DFT results

Task: estimate the DFT-PBE result for orthorhombic Ni2GaAs (Pmn21, No. 31) (remark: doubtful: it includes the strain energy of another functional's geometry).
Answer: energy of formation -0.33 eV/atom

Q: What does DFT-PBE give for In4Bi3P (I4mm)?
A: The energy of formation is 0.06 eV/atom.

In experiments on NiSi (Pnma), the formation enthalpy is -86.3 kJ/mol.
Task: estimate the DFT (LDA) result for MnP-type nickel monosilicide (Pnma, No. 62) (remark: doubtful: it includes the strain energy of another functional's geometry).
Answer: energy of formation -0.58 eV/atom

Task: estimate the DFT (LDA) result for orthorhombic PdAuSn8 (C222, No. 21).
Answer: energy of formation -0.18 eV/atom